Simulation summary

Compound, Symmetry, System, measured, Functional, Result
GeO2, "C2/m, monoclinic", -, "GeO2 (rutile, P42/mnm): band gap = 4.68 eV", HSE06, computed band gap 3.83 eV
YSc2NbN4, I4/mmm, -, -, r2SCAN, volume 11.9 Å³/atom
LiVF3, R3c, -, -, PBE, largest atomic moment 2.25 μB; magnetisation 0.62 T; lead of parallel spins over the best other order 2 meV per magnetic atom
CsCoO2, "Pnma, orthorhombic", transition: Néel, -, "r²SCAN+U fit to orders, mean field", mean-field Néel temperature by the fit to orders 1310 K
PdCl3, "C2/c, monoclinic", -, -, HSE06, computed band gap 1.28 eV
V4Ni2N, Fd-3m, -, -, r2SCAN, formation energy -0.62 eV/atom
theophrastite (Ni(OH)2), -, -, "ordered moment = 2 μB (beta, brucite type, powder, for Ni, neutron diffraction)", r²SCAN+rVV10, largest atomic moment 1.68 μB; magnetisation 0.00 T; lead of parallel spins over the best other order -2 meV per magnetic atom
reidite (ZrSiO4), "I41/a, tetragonal", -, "density = 5.16 g/cm³ (reidite, scheelite type)", r2SCAN, density 5.15 g/cm³; energy above competing phases 69 meV/atom; cohesive energy 6.97 eV/atom
YbCu3Mn4O12, Im-3, -, -, r2SCAN, formation energy -1.86 eV/atom
K2Ni2(SeO3)3, "R3m, rhombohedral", -, -, r²SCAN+U, volume 14.2 Å³/atom
MoOsIr, "P21/m, monoclinic", -, -, r2SCAN, formation energy -0.24 eV/atom
La3Al2I2, "C2/m, monoclinic", -, -, PBE, net magnetic moment 0.07 μB/atom
SrHf(BO3)2, "P21/m, monoclinic", -, -, r2SCAN, formation energy -3.15 eV/atom
HfRuOsSi, "F-43m, cubic", -, -, r2SCAN, density 14.08 g/cm³; energy above competing phases 77 meV/atom; cohesive energy 7.05 eV/atom
B20 NiSi, "P213, cubic", -, NiSi (Pnma): formation enthalpy = -20.6 kcal/mol (298 K), PBE, formation energy -0.40 eV/atom
cubic perovskite RbMnF3, -, -, -, PBE, largest atomic moment 4.17 μB; magnetisation 0.00 T; lead of parallel spins over the best other order -64 meV per magnetic atom
Ba4Fe3CrO8, "P-4, tetragonal", -, -, r2SCAN, density 6.05 g/cm³; energy above competing phases 262 meV/atom; cohesive energy 5.09 eV/atom
AcNbO4, "I41/a, tetragonal", -, -, r2SCAN, net magnetic moment 0.00 μB/atom
orthorhombic Sr2ScGaO5, -, -, -, PBE, volume 14.5 Å³/atom
Sr9P5N12, "C2/m, monoclinic", -, -, HSE06, computed band gap 1.75 eV
PtSbSe, "P213, cubic", -, -, PBE, net magnetic moment 0.00 μB/atom
Be2BP2, "P2/m, monoclinic", -, -, r2SCAN, density 2.27 g/cm³; energy above competing phases 338 meV/atom; cohesive energy 4.14 eV/atom
K3BAs2, "Immm, orthorhombic", -, -, r2SCAN, formation energy -0.49 eV/atom
HgMo3Se3, "P63/m, hexagonal", -, -, r2SCAN, density 6.84 g/cm³; energy above competing phases 76 meV/atom; cohesive energy 3.97 eV/atom
CsVCl6, "R-3m, rhombohedral", -, -, DD-r²SCANH with spin-orbit coupling, computed band gap 2.22 eV
Pb2GaTaO6, Fm-3m, -, -, r2SCAN, electronic permittivity by r2SCAN 6.00
Cs2FeGeTe4, "C2, monoclinic", -, -, r2SCAN, volume 41.6 Å³/atom
CoVReO7, Cmc21, -, -, r²SCAN+U, computed least direct gap 2.14 eV
Tl2SnS3, "P-1, triclinic", -, -, r2SCAN, formation energy -0.50 eV/atom
Sr2CaBr6, "P21/c, monoclinic", -, -, r²SCAN+rVV10, volume 31.9 Å³/atom
BaMnF4, "Cmc21, orthorhombic", -, density = 4.634 g/cm³ (X-ray density), r²SCAN+U, density 4.66 g/cm³; energy above competing phases -5 meV/atom
Ba2MgS2F2, "I-4m2, tetragonal", -, -, r2SCAN, computed band gap 3.38 eV